- In2PSb (11-20) in R3m, 8.8 Å thick: DFT (r2SCAN) electron affinity 3.82 eV
- B6P in R-3m, neutral phosphorus-on-boron antisite (P_B) (next to 5 B and 1 P), in the phosphorus-rich limit, using a cell of 28 atoms: DFT (PBEsol) formation energy 4.65 eV
- SnP (11-20) in P-3m1, 6.2 Å thick: BLYP ionization energy 3.96 eV
- AgLiS in Cmcm, (100) surface, 6.8 Å film: DFT (LDA) ionization energy 5.17 eV
- ZnSnN2 in P-6m2: DFT (PBE) (remark: doubtful) density of states within about 0.4 eV of the Fermi level 0.106 states/eV per atom
- YB6 in Pm-3m, neutral yttrium self-interstitial (Y_i), supercell of 28 atoms: revTPSS density of states within about 0.4 eV of the Fermi level 0.166 states/eV per atom
- La5Sb3 in P6_3/mcm, neutral lanthanum self-interstitial (La_i), supercell of 32 atoms: rev-vdW-DF2 density of states within about 0.4 eV of the Fermi level 1.055 states/eV per atom
- TlBS3 (010) in P2_1/c, 17.6 Å thick: HSE06@PBE ionization energy 5.34 eV
- NaH in Fm-3m: hybrid DFT (HSE06) theoretical smallest direct gap 5.832 eV
- CaMgSi (010) in Pnma, 11.0 Å thick: PET-OMAD-S (machine-learned potential) surface energy 1.04 J/m2
- TiSeS in P-3m1, neutral Se vacancy, 24-atom cell, from the pure elements: optB88-vdW (remark: doubtful: it includes the strain energy of another functional's geometry) formation energy 2.77 eV
- CrSBr in Pmmn, 2D form, number of layers: 1: DFT (LDA) largest spin moment on one atom 3.136 μB
- IrCo2Ni3Al6 in I4/mmm: LAK density of states within about 0.4 eV of the Fermi level 0.292 states/eV per atom, spin polarisation near the Fermi level 12.15 %, largest spin moment on one atom 1.239 μB
- Zr in Fm-3m, (111) surface, 7.7 Å film: DFT (PBE) work function 4.30 eV; vs lab value: Zr (hcp, P63/mmc): work function = 4.1 eV (298.15 K)
- Ga2AlP2As (11-20) in P3m1, 5.9 Å thick: DFT (r2SCAN) electron affinity 4.94 eV
- Li2ZnCdAs2 in P-4m2: PET-OMAD-S (machine-learned potential) bulk modulus 54 GPa
- AlGa5Se5S, sheet: PET-MAD-S 1.6+D3(BJ) (machine-learned potential) (remark: doubtful: the cell and its end members may not have kept one structure) energy of mixing from Al6Se5S and Ga6Se5S as such sheets -8.135 meV/atom
- SnGe7Si2 in Cm, neutral Ge-on-Sn antisite, 40-atom cell, from the pure elements: DFT (PBE) (remark: doubtful: it includes the strain energy of another functional's geometry) formation energy -0.55 eV
- PdSe2 (001) in Pa-3, 9.4 Å thick: optB86b-vdW work function 5.01 eV; vs lab value: PdSe2 (puckered pentagonal layered, Pbca): work function = 4.88 eV (film, 20 layers, Kelvin probe force microscopy)
- NbMoCo6 in P-6m2: DFT (PBEsol) density of states within about 0.4 eV of the Fermi level 0.957 states/eV per atom
- Ga3AlN4 in Pm: DFT (PBE) shear modulus (Hill average) 107.7 GPa, Young's modulus (Hill average) 268.8 GPa, Poisson's ratio (Hill average) 0.248, Vickers hardness (empirical estimate) 16.26 GPa, longitudinal speed of sound in a polycrystal 7.800 km/s, transverse speed of sound in a polycrystal 4.514 km/s
- CoPtNi in Imm2: DFT (PBEsol) density of states within about 0.2 eV of the Fermi level 0.923 states/eV per atom, mean Fermi velocity 3.352 10⁵ m/s, spin polarisation near the Fermi level -60.54 %, largest spin moment on one atom 1.920 μB
- monoclinic HfO2 in P21/c, (001) surface, 10.5 Å film: DFT (LDA) electron affinity 3.46 eV; vs lab value: HfO2 (phase not stated): electron affinity = 2.5 eV
- MnPdGe in P-62m, (10-10) surface, 4.1 Å film: DFT (PBEsol) surface energy 1.55 J/m2
- LaB2 in Fmmm: r²SCAN+SOC density of states within about 0.4 eV of the Fermi level 0.550 states/eV per atom
- Pd2Si in P31m: r²SCAN+rVV10 density of states within about 0.4 eV of the Fermi level 0.203 states/eV per atom
- InAlN2 (110) in I-42d, 6.6 Å thick: DFT (LDA) electron affinity 4.49 eV
- TiNi in P4/mmm: MEAM (force field) volume 13.5 Å³/atom; vs lab value: TiNi (P21/m): volume = 13.73 Å³/atom (diffraction)
- Al2SeS (100) in Pmn2_1, 5.6 Å thick: DFT (r2SCAN) (remark: doubtful: it includes the strain energy of another functional's geometry) surface energy 0.72 J/m2
- In2Al3Ga5N10 in Pm: DFT (PBEsol) density 6.836 g/cm³, mean distance to the nearest neighbour 2.107 Å, lattice constant a 5.216 Å, lattice constant b 3.010 Å, lattice constant c 12.49 Å, β of the conventional cell 98.02 °
- Sb, (0001) film, about 15 Å thick: DFT (PBE) theoretical band gap 0.00 eV
- YScInAlO6 in R3: hybrid DFT (HSE06) theoretical band gap 5.34 eV